Calculated properties

With BEEF-vdW, we obtain for the (110) surface of Ba2Mg3Pt2 (C2/m) (12.0 Å film) an average DOS within approximately ±0.2 eV of the Fermi level of 0.501 states/eV per atom.
With mBEEF, we obtain for a neutral Zn vacancy (VZn) (next to 3 Se and 1 Te) in trigonal HgZnSeTe (P3m1, No. 156) (32-atom simulation cell, with respect to the elemental phases) (remark: doubtful: it includes the strain energy of another functional's geometry) a defect formation enthalpy ΔH$_{f}$ of 2.3 eV.
With r²SCAN, we obtain for Mg4AgAu5InHg (P2/m) a V/N of 18 Å3/atom.
With r²SCAN+SOC, we obtain for a neutral C interstitial (C$_{i}$) in monoclinic BaSr$_{2}$Mg (C2/m, No. 12) (32-atom simulation cell, with respect to the elemental phases) (remark: doubtful: it includes the strain energy of another functional's geometry) a defect formation enthalpy ΔH$_{f}$ of 1.3 eV.
Calculations on Li substituting for Ga (LiGa) in tetragonal ordered Sc$_{3}$In$_{0.5}$Ga$_{0.5}$ (P4/mmm, No. 123) (substitution level 1/4) with LDA yield an average DOS within approximately ±0.4 eV of the Fermi level of 1.435 states/eV per atom.
Calculations on the (010) face of monoclinic Ag$_{2}$SiSe$_{3}$ (P2$_{1}$/c, No. 14) (3.4 Å thick film) with HISS+SOC yield a calculated band-gap energy of 3.2 eV.
With PET-MAD-S 1.6 (machine-learned potential), we obtain for Zn substituting for Mg (ZnMg) in orthorhombic Mg$_{2}$La$_{3}$Au$_{3}$Sn (Amm2, No. 38) (substitution level 1/8) a substitutional energy of 0.2 eV.
With HSE06, we obtain for Cl substituting for O (ClO) (next to 1 Nb) in monoclinic Mg$_{3}$Nb$_{2}$O$_{8}$ (C2/m, No. 12) (substitution level 1/16) (remark: doubtful: differences from other cells or methods may come from unequal k-meshes, smearings or other settings) a highest spin magnetic moment among all atomic sites of 0.325 Bohr magnetons.
Calculations on Zn substituting for In (ZnIn) in tetragonal ordered MgIn$_{0.5}$Ga$_{0.5}$ (P4/mmm, No. 123) (doped with 12.5% zinc) with GGA-PBEsol yield an average DOS within approximately ±0.4 eV of the Fermi level of 0.374 states/eV per atom.
With HSE06, we obtain for the (10-10) surface of Ti2Ni3Cu3 (R32) (9.8 Å film) (remark: doubtful: it includes the strain energy of another functional's geometry) a surface energy per unit area of 2.2 J m-2.
With HISS, we obtain for a neutral Ge vacancy (VGe) in trigonal Ti$_{3}$Mo$_{3}$Ge$_{2}$Si (P31m, No. 157) (27-atom host supercell) an average DOS within approximately ±0.4 eV of the Fermi level of 0.421 states/eV per atom.
Calculations on a neutral C interstitial (C$_{i}$) in tetragonal Pd$_{4}$Bi$_{3}$ (I4/mmm, No. 139) (in the palladium-rich limit, using a cell of 35 atoms) with SevenNet-l3i5 (machine-learned potential) yield a defect formation enthalpy ΔH$_{f}$ of 3.4 eV.
With HISS+SOC, we obtain for the (10$\bar{1}$0) face of trigonal Sr$_{2}$PtIn$_{6}$ (P$\bar{3}$m1, No. 164) (11.2 Å thick film) a calculated band-gap energy of 0.0 eV.
Calculations on a neutral Te vacancy (site 1 of 5) in La4BiTe7 (P-4m2) (24-atom cell) with r²SCAN yield a mean radial displacement of the defect's first coordination shell (positive outward) of -0.009 Å and a largest atomic shift in the host crystal of 0.046 Å.
Calculations on monoclinic Cu$_{2}$NiSiO$_{5}$ (C2/m, No. 12) with r²SCAN+rVV10 yield a highest spin magnetic moment among all atomic sites of 1.699 Bohr magnetons.
With r²SCAN, we obtain for cubic Ti$_{6}$TlSnC$_{2}$ (Fm$\bar{3}$m, No. 225) a formation energy per atom of -0.6 eV atom⁻¹.
With r²SCAN, we obtain for the (001) face of tetragonal TaPt$_{2}$ (I4/mmm, No. 139) (4.2 Å thick film) an average DOS within approximately ±0.2 eV of the Fermi level of 1.104 states/eV per atom.
With GGA-PBEsol, we obtain for As substituting for Ge (AsGe) (next to 3 Ge and 1 Si) in orthorhombic ordered Si$_{0.5}$Ge$_{0.5}$ (Cmc2$_{1}$, No. 36) (substitution level 1/18) a substitutional energy of 0.3 eV.
Calculations on orthorhombic EuSe$_{2}$ (Immm, No. 71) with GGA-PBEsol yield an average DOS within approximately ±0.4 eV of the Fermi level of 1.652 states/eV per atom, a degree of spin polarisation around E$_{F}$ of 86.06 % and a highest spin magnetic moment among all atomic sites of 6.287 Bohr magnetons.
Calculations on the (010) surface of Pb3S2Se (P21/m) (6.0 Å film) with WC (remark: doubtful: it includes the strain energy of another functional's geometry) yield a surface energy per unit area of 0.2 J m-2.
With GGA-PBEsol, we obtain for a neutral Sn self-interstitial (Sn$_{i}$) in monoclinic ordered Sn$_{0.5}$Ge$_{0.25}$Si$_{0.25}$ (Pm, No. 6) (24-atom simulation cell, with respect to the elemental phases) a defect formation enthalpy ΔH$_{f}$ of 1.6 eV.
With r²SCAN+D3(BJ), we obtain for Se substituting for Si (SeSi) in monoclinic SiS$_{2}$ (P2$_{1}$/c, No. 14) (substitution level 1/12) a length of lattice vector a of 6.234 Å, a b-axis lattice constant of 7.841 Å, a c of 5.842 Å, a mean distance between the dopant and its 4 nearest neighbours of 2.373 Å and a ΔV/V (per-atom volumes) of 2.385 %.
Calculations on a (110) film of BaSrIn (about 14 Å thick) with TASK yield a work function φ of 2.3 eV.
Calculations on a neutral S vacancy (VS) (site 5 of 5) in monoclinic MgZn$_{5}$S$_{5}$Se (Pm, No. 6) (24-atom simulation cell, with respect to the elemental phases) with HSE06 yield a defect formation enthalpy ΔH$_{f}$ of 4.0 eV.
With rev-vdW-DF2, we obtain for the (010) face of orthorhombic Sr$_{2}$PdAuIn$_{4}$ (Amm2, No. 38) (6.8 Å thick film) (remark: doubtful: it includes the strain energy of another functional's geometry) a surface energy per unit area of 0.9 J m-2.
Calculations on the (110) surface of TiW2 (I4/mmm) (11.1 Å film) with TASK yield a work function φ of 4.5 eV.
Calculations on a (110)-cut slab of TaNiGa (~12 Å thick) with GGA-PBEsol yield a calculated band-gap energy of 0.0 eV.
Calculations on Ti substituting for Nb (TiNb) (next to 3 C and 3 N) in monoclinic Zr$_{3}$Nb$_{2}$CN$_{4}$ (Cm, No. 8) (substitution level 1/6) with PET-OMAD-S (machine-learned potential) yield a substitutional energy of -1.0 eV.
Calculations on Mo substituting for Nb (next to 1 C and 4 N) in AlNbCN (P3m1) (1 in 12) with GGA-PBEsol yield a substitutional energy of 1.2 eV.
Calculations on the (11$\bar{2}$0) face of hexagonal Cr$_{2}$WMoN$_{4}$ (P$\bar{6}$m2, No. 187) (7.0 Å thick film) with GGA-PBEsol (remark: doubtful) yield a net magnetic moment μ of 0.0 μB per atom.
Experimentally, Bi2OS2 (P4/nmm) has an optical gap of 0.99 eV (from a Tauc plot that assumes a direct transition, at an unstated temperature, by diffuse reflectance, on a powder). Calculations on Te substituting for S (TeS) (4-fold site) in orthorhombic Bi$_{2}$OS$_{2}$ (Cmme, No. 67) (substitution level 1/12) with DD-r²SCANH yield a calculated largest energy gap near the Fermi level of 1.141 eV and a calculated energy of the lowest unoccupied state relative to the highest occupied state of 1.141 eV.
With GGA-PBEsol, we obtain for the (311) face of alpha-Li$_{2}$O (13.8 Å thick film) an E$_{vac}$ − E$_{CBM}$ of 1.4 eV.